Simulation summary

At the GGA-PBEsol level, scheelite-type NaIO4 (I41/a) shows a cell parameter a of 5.345 Å and a c-axis lattice parameter of 11.770 Å. As measured, it has a = 5.32, c = 11.93 Å (scheelite type).

According to PBE+D3, K2Hg3Sn2S8 (Aea2) has an enthalpy of formation of -0.6 eV per atom.

According to PBE0, tetragonal BiOCl has a cell parameter a of 3.870 Å and a c-axis lattice parameter of 7.909 Å. As measured, it has a = 3.883, c = 7.347 Å (tetragonal).

According to BEEF-vdW, orthorhombic CaZn2 (Imma) has an enthalpy of formation of -0.3 eV per atom. Measurements on it find a formation enthalpy of -22.5 kcal/mol (298 K).

At the HSEsol level, portlandite Ca(OH)2 (remark: the highest polar mode's) shows a TO(Γ) frequency of 3843 cm^-1.

At the RPA level, tetragonal AuI (P42/ncm) (on the r2SCAN+rVV10 structure) shows an atomisation energy per atom of 2.27 eV per atom. As measured, AuI (P42/ncm) has a cohesive energy of 501 kJ/mol (heats of formation).

At the HSE level, 7M weberite Ca2Ta2O7 shows an enthalpy of formation of -3.1 eV per atom.

At the GGA-PBEsol level, magnesite (MgCO3) (remark: of the electrons alone, at long wavelengths) shows a refr. index of 1.68 and a linear birefringence of 0.192. Measurements on MgCO3 (R-3c) find a refractive index of 1.634 (calcite type, geometric mean of ordinary (twice) and extraordinary indices) and a size of the birefringence of 0.208 (magnesite, single crystal).

According to B3LYP, Na2In2SiS6 (Cc) has a calculated bandgap energy of 3.6 eV. Measurements on it find a band gap of 3.27 eV (monoclinic).

According to vdW-DF3-opt2, cubic ZrW2O8 (P213) has a cell volume per atom of 18 Å^3/atom. In experiments on it, the volume is 17.44 Å³/atom (diffraction).

According to an optimally tuned hybrid, orthorhombic ErBiW2O9 (Pnma) (on the r2SCAN structure) (remark: 4f levels left out) has a calculated bandgap energy of 4.7 eV.

At the CAM-B3LYP level, Gd(NO3)(OH)2 (P21) (on the r2SCAN+rVV10 structure) shows a calculated Eg^dir of 8.90 eV.